Calculations on a neutral Sb-on-Pd antisite defect (6-fold site) in Pd6BaSb4 (P-6m2, No. 187) (33 atoms per supercell) with DFT (r2SCAN) yield an electronic density of states near the Fermi level (within about 0.4 eV) of 0.393 states/eV per atom.

With DFT (r2SCAN), we obtain for a substitutional Sn impurity at the In site (site 2 of 2) in In2PAs (Pmc21, No. 26) (1 out of 16) a theoretical largest energy gap near the Fermi level of 0.457 eV and a theoretical E_gap (HOMO-LUMO) of 0.000 eV.

With DFT (r2SCAN), we obtain for a substitutional La impurity at the Y site in Rh3Y2Ge (R-3m, No. 166) (1 out of 8) a substitution energy E_sub of 0.26 eV.

Calculations on the (110) facet of Ir4Mn (I4/m, No. 87) (film 4.2 angstroms in thickness) with hybrid DFT (HSE06) (remark: not the ground state) yield an electronic density of states near the Fermi level (within about 0.2 eV) of 0.580 states/eV per atom, a spin polarization P close to the Fermi level of 54.53 % and a largest local spin magnetic moment μ_spin of 4.111 Bohr magnetons.

Calculations on the (110) facet of TlHgKTe (F-43m, No. 216) (film 11.3 angstroms in thickness) with DFT-PBEsol (remark: doubtful: the cells may differ in a second way, such as a distortion that only some of them made, so their differences needn't come from the stated change) yield an E_surf of 0.17 J m-2.

With DFT (r2SCAN), we obtain for the (110) facet of Cu4Ni5Co (P4/mmm, No. 123) (film 5.2 angstroms in thickness) (remark: doubtful) a spin polarization P close to the Fermi level of -63.77 %.

With DFT-PBEsol, we obtain for Sc2InN3 (Cmcm) a heat of formation of -1.27 eV atom⁻¹.

Calculations on a substitutional Cu impurity at the Ti site in Ruddlesden-Popper TiSr2O4 (I4/mmm, No. 139) (1 out of 5) with DFT-PBEsol yield a substitution energy E_sub of 9.55 eV.

Calculations on a neutral C interstitial in Hf5VC2N4 (P3m1) (48-atom cell, from the pure elements) with SevenNet-0 (machine-learned potential) yield an E_form of 2.07 eV.

With DFT (r2SCAN), we obtain for SiGe (P-6m2) a lattice parameter along the a axis of 3.906 Å and a unit cell dimension c of 19.35 Å.

Calculations on the (0001) facet of Au3Mn (P63/mmc, No. 194) (film 4.7 angstroms in thickness) with optPBE-vdW (remark: not the ground state; doubtful) yield a spin polarization P close to the Fermi level of -27.47 %.

With vdW-DF3-opt2, we obtain for Ca2AlNbO6 (P21/c) a m_e* of 1.39 m₀.

With N12, we obtain for a substitutional As impurity at the C site in TiSiC2 (P-4m2, No. 115) (1 out of 16) a theoretical largest energy gap near the Fermi level of 0.468 eV and a theoretical E_gap (HOMO-LUMO) of 0.000 eV.

Calculations on the (110) facet of HgEu (Pm-3m, No. 221) (film 5.4 angstroms in thickness) with PBEsol+SOC yield a vacuum work function of 2.97 eV.

Calculations on Cu2GeS3 (Cmc21, No. 36) with hybrid DFT (HSE06) yield a heat of formation of -0.43 eV atom⁻¹. Experiment gives Cu2GeS3 (Cc) a formation enthalpy of -213.7 kJ/mol, or -0.3691 eV/atom (298 K, EMF with Cu4RbCl3I2 solid electrolyte).

Calculations on the (11-20) facet of AlZn4Pt2Si (P-6m2, No. 187) (film 4.2 angstroms in thickness) with DFT-PBEsol yield an E_surf of 1.37 J m-2.

Calculations on a substitutional Pb impurity at the Al site (site 1 of 2) in Al2InAs3 (Cc, No. 9) (1 out of 12) with DFT (LDA) (remark: doubtful: it includes the strain energy of another functional's geometry) yield a substitution energy E_sub of 1.94 eV.

Calculations on a neutral Sn-on-Ni antisite defect (site 1 of 4) in SnNi9Cr2 (P4/mmm, No. 123) (48 atoms per supercell) with DFT (r2SCAN) yield an average outward displacement of the defect's nearest neighbors of 0.058 Å and a displacement d_max of the most displaced host atom of 0.167 Å.

With DFT-PBEsol, we obtain for CdZn3Be4S2Te6 (Fmm2, No. 42) a heat of formation of -0.42 eV atom⁻¹.

Calculations on the (10-10) facet of AlHf2B6 (P6/mmm, No. 191) (film 18.5 angstroms in thickness) with r²SCAN+SOC yield an electronic density of states near the Fermi level (within about 0.2 eV) of 0.234 states/eV per atom.

With HSE12s, we obtain for Co9Ir5 (P3m1, No. 156) (remark: doubtful: the cell isn't fully relaxed) an electronic density of states near the Fermi level (within about 0.4 eV) of 0.291 states/eV per atom, a spin polarization P close to the Fermi level of 2.70 % and a largest local spin magnetic moment μ_spin of 2.583 Bohr magnetons.

With rigid-ion Morse (force field), we obtain for SrBaLi4O4 (C2/m, No. 12) a volume of 12.4 Å³ per atom.

With DFT-PBEsol, we obtain for NbZrSi (Pnma, No. 62) a heat of formation of -0.81 eV atom⁻¹.

With DD-PBE0, we obtain for a neutral O monovacancy (next to 1 Mo) in MoV2TiO10 (P4, No. 75) (28 atoms per supercell) (remark: doubtful: differences from other cells or methods may come from unequal k-meshes, smearings or other settings) a largest local spin magnetic moment μ_spin of 0.991 Bohr magnetons.

With r²SCAN+rVV10, we obtain for TiZrO4 (I41md, No. 109) a volume of 11.5 Å³ per atom.

With DFT-PBEsol, we obtain for the (10-11) facet of 4H-Ag (P63/mmc, No. 194) (film 4.2 angstroms in thickness) a vacuum work function of 4.67 eV. In the lab, Ag (Fm-3m) shows a work function of 4.3 eV (approximate).

With DFT (r2SCAN), we obtain for NbRb2Cl6 (Fm-3m, No. 225) a lattice parameter along the a axis of 10.07 Å. Experimentally, it has a = 10.046 Å (K2PtCl6 type).

Calculations on the (101) facet of PdPt4Fe (P4/mmm, No. 123) (film 10.6 angstroms in thickness) with DFT-PBEsol yield a vacuum work function of 5.20 eV.

With DFT-PBEsol, we obtain for Zn6Ir3Mg2 (C2/m, No. 12) a heat of formation of -0.22 eV atom⁻¹.

Calculations on Al3Ni3Co2 (Amm2, No. 38) with DFT (LDA) yield a theoretical bandgap of 0.00 eV.

With DFT (r2SCAN), we obtain for Mn6Cr2Zr3Hf (R3m, No. 160) (remark: doubtful: it includes the strain energy of another functional's geometry) a heat of formation of -0.07 eV atom⁻¹.

Calculations on Co2SrGeN (Cmcm, No. 63) with r²SCAN+rVV10 yield an electronic density of states near the Fermi level (within about 0.2 eV) of 0.474 states/eV per atom.